Simulation summary

According to HSE06, Sr$_2$Au$_4$ZnGaIn$_2$ [C222] has a formation energy of -0.53 eV/atom.
According to r2SCAN, W2CSi [Pmm2] has a formation energy of 0.13 eV/atom.
According to r2SCAN+SOC, V$_3$TaN [Pm$\bar{3}$m] has a formation energy of -0.54 eV/atom.
According to r2SCAN, MnTlSn [I4mm] (remark: doubtful: it relaxed to a cell whose proportions differ from the given one's by over 8%) has a formation energy of 0.21 eV/atom.
According to HSE06, In4NSb2As [Cm] has a formation energy of 0.00 eV/atom.
According to BEEF-vdW, Sc2HfN3 [Immm] has a formation energy of -1.90 eV/atom.
At the LDA level, Pb$_2$TiF$_8$ [C2/m] shows a formation energy of -3.25 eV/atom.
At the WC level, Pt$_2$AgGa [P4/mmm] shows a formation energy of -0.40 eV/atom.
According to PET-OMat-S (machine-learned potential), AgTlGeSe4 [I-4] has a formation energy of -0.23 eV/atom.
At the PBEsol level, MgPbP$_2$O$_8$ [C2/m] shows a formation energy of -2.08 eV/atom.
According to WC, zinc-blende CdS has a formation energy of -0.71 eV/atom. Experiment gives it a formation enthalpy of -148 kJ/mol, or -0.765 eV per atom (give or take 0.022, at 298 K, by oxide melt solution calorimetry).
According to PET-OMat-S (machine-learned potential), InGa4AsBi4 [R3m] has a formation energy of 0.02 eV/atom.
At the LDA level, Mg$_2$SnTe$_3$ [P$\bar{3}$m1] (remark: doubtful: it includes the strain energy of another functional's geometry) shows a formation energy of -0.63 eV/atom.
At the PBEsol level, InAl$_7$As$_5$P$_3$ [R3m] shows a formation energy of -0.43 eV/atom.
At the PET-OMAD-S (machine-learned potential) level, Pb$_3$SiGe$_4$ [R3m] shows a formation energy of 0.22 eV/atom.
At the MACE-MPA-0 (machine-learned potential) level, RbNCO [R3m] shows a formation energy of -1.10 eV/atom.
At the HSE06 level, Sn4Se3S3 [P2/m] (remark: doubtful: it includes the strain energy of another functional's geometry) shows a formation energy of -0.33 eV/atom.
According to PBEsol, SrVO2 [C2/m] has a formation energy of -2.18 eV/atom.
According to rVV10, HfSnSe4 [C2/m] has a formation energy of -0.74 eV/atom.
According to PET-OMAD-S+D3(BJ) (machine-learned potential), Au$_2$CaSiSe$_2$Te$_2$ [C2] has a formation energy of -0.43 eV/atom.
At the HSE06 level, PdPtF$_6$ [R$\bar{3}$] (remark: doubtful: it relaxed to a cell whose proportions differ from the given one's by over 8%) shows a formation energy of -1.24 eV/atom.
At the PET-OMat-S (machine-learned potential) level, Al$_2$Cu$_3$Ge [R$\bar{3}$m] shows a formation energy of 0.01 eV/atom.
According to N12, Hf$_6$CdAg$_5$ [Cmm2] has a formation energy of -0.07 eV/atom.
According to optPBE-vdW, Ni6SnSb [P-6m2] has a formation energy of -0.13 eV/atom.